DFT results

Task: estimate the DFT (r2SCAN) result for AlF3 [Pm-3m].
Answer: volume per atom 11.6 Å³ per atom
Measurements on AlF3 (R-3c) find a volume of 10.90 Å³/atom (diffraction).

Task: estimate the hybrid DFT (HSE06) result for BIBO (BiB3O6).
Answer: E_form -2.21 eV atom⁻¹

Task: estimate the DFT (r2SCAN) result for monoclinic Sc3C2 [P2/m, monoclinic].
Answer: volume per atom 15.9 Å³ per atom

Task: estimate the DFT (PBEsol) result for the (401) surface of Ti3Al7 [C2/m].
Answer: E_vac − EF 4.45 eV

Task: estimate the r²SCAN+U result for a rhombohedral CrRhO3(01-12) slab [R-3, rhombohedral].
Answer: ionization potential 5.04 eV

Task: estimate the r²SCAN+rVV10 result for CsScTe2 [R-3m].
Answer: volume per atom 35.4 Å³ per atom

Q: What does DFT (r2SCAN) give for monoclinic Ir3PtGaGe3 [Pm, monoclinic]?
A: The shear modulus of elasticity is 61 GPa and the Young's modulus E is 162 GPa.

Task: estimate the r²SCAN+rVV10 result for CuTe [P3m1].
Answer: total magnetic moment per atom 0.00 μB per atom